Computed values

[PBE] Nb5C2N3 in No. 166: unit-cell parameter a = 3.138 Å, lattice parameter c = 38.82 Å, ρ = 7.982 g/cm^3, mean distance to the closest neighbouring atom = 2.206 Å, shortest C–neighbor distance in the first coordination shell = 2.186 Å, distance from C to its farthest first-shell neighbor = 2.190 Å
[PBE] Ta3Mo3N4 in No. 99, +2.25% shear deformation between [110] and [001]: ΔE vs. the undeformed cell = 2.458 meV per atom, shear stress = 2.990 GPa
[PBE] 8H-SiC, +1.5% equibiaxial strain in (0001), other strain components zero: electron effective mass = 0.39 mₑ; vs experiment: unstrained SiC (α, P63mc): electron mass = 0.6 m_e (averaged effective mass)
[LDA] 2H β-GaSe: lowest Γ-point phonon frequency excluding acoustic modes (imaginary reported as negative) = 19.40 cm⁻¹
[PBEsol] Si2VMo2N5 in No. 160, +1.5% uniaxial deformation along [0001]: unit-cell parameter a = 2.749 Å, lattice parameter c = 40.45 Å, ρ = 6.945 g/cm^3, mean distance to the closest neighbouring atom = 1.981 Å, shortest V–neighbor distance in the first coordination shell = 2.067 Å, distance from V to its farthest first-shell neighbor = 2.244 Å
[PBEsol] Cd4CuGaO6 in P2/m: N(E) within ~0.4 eV of E_F = 0.140 states/eV per atom
[PBE] ordered TaAs0.5P0.5 in No. 44: distance from P to its farthest first-shell neighbor = 2.567 Å
[PBE+D3(BJ)] t-Se, -1.5% uniaxial deformation along [11-20]: atomic volume = 24.2 Å³ per atom; vs experiment: unstrained Se (P3121): volume = 26.10 Å³/atom (diffraction)
[AM05] Sr2CuWO6 in No. 225 (remark: doubtful: the run may have ended in a false, metastable or unconverged electronic or spin state): N(E) within ~0.2 eV of E_F = 0.379 states/eV per atom, max. atomic spin moment m_s = 0.000 μ_B; vs experiment: Sr2CuWO6 (I4/m): ordered moment = 0.57 μB (for Cu, at 3 K, by neutron diffraction, on a powder)
[PBEsol] YZn3C2 in No. 191: atomic volume = 12.6 Å³ per atom
[PBE] Ga2Al3P3As2 in No. 160: E_form = -0.49 eV per atom
[SevenNet-0 (machine-learned potential)] SmMn2AlAs in No. 107: atomic volume = 17.1 Å³ per atom
[PBE] Li8SrMgB4O12 in No. 10: ρ = 2.546 g/cm^3, mean distance to the closest neighbouring atom = 1.631 Å, unit-cell parameter a = 8.274 Å, unit-cell edge length b = 3.413 Å, lattice parameter c = 9.305 Å, angle β between the conventional lattice vectors a and c = 91.73 degrees
[PET-OMat-S (machine-learned potential)] LaHf3Bi5 in No. 189: lowest Γ-point phonon frequency excluding acoustic modes (imaginary reported as negative) = 12.21 cm⁻¹
[WC] ordered InP0.375As0.625 in No. 6, ordered, space group Pm, 46% unlike pairs (remark: doubtful: it includes the strain energy of another functional's geometry): E_rel (reference: Amm2 ordering, 42% unlike pairs) = -0.504 meV per atom
[PBE] CeFeRuP2 in No. 119 (remark: doubtful): lattice parameter c = 9.766 Å
[rev-vdW-DF2] SnZnSe2 in No. 99 (remark: doubtful: the cell is unstable against strain in DFT): stiffness matrix element C11 = 36.55 GPa, stiffness matrix element C12 = 115.0 GPa, stiffness matrix element C13 = 9.35 GPa, stiffness matrix element C33 = 28.10 GPa, stiffness matrix element C44 = -3.09 GPa
[PBE] CrFe3O6 in No. 146: unit-cell parameter a = 5.026 Å, lattice parameter c = 13.82 Å, ρ = 5.199 g/cm^3, mean distance to the closest neighbouring atom = 1.941 Å
[PET-OMat-S (machine-learned potential)] HfZr2N3 in P-3m1, +0.5% uniaxial strain along [11-20]: ΔE vs. the undeformed cell = 0.373 meV per atom, uniaxial stress (tension positive) = 1.955 GPa
[MACE-MPA-0 (machine-learned potential)] Ag3Cd in No. 194, +1.5% uniaxial deformation along [0001]: atomic volume = 18.9 Å³ per atom
[PBEsol] O3-NaScO2 in No. 166, +3% equibiaxial strain in (0001): ΔE vs. the undeformed cell = 19.50 meV per atom, avg. in-plane stress (+ = tension) = 8.815 GPa
[PBE+D3(BJ)] cubic LaAlO3, +1.5% equibiaxial strain in (111): electron effective mass = 0.58 mₑ
[r²SCAN] Ga2AlAsSb2 in No. 156: lowest Γ-point phonon frequency excluding acoustic modes (imaginary reported as negative) = 45.94 cm⁻¹
[HSE06@PBE] RbCaInP2 in No. 115, +1.2% equibiaxial strain in (001): theoretical band gap = 1.49 eV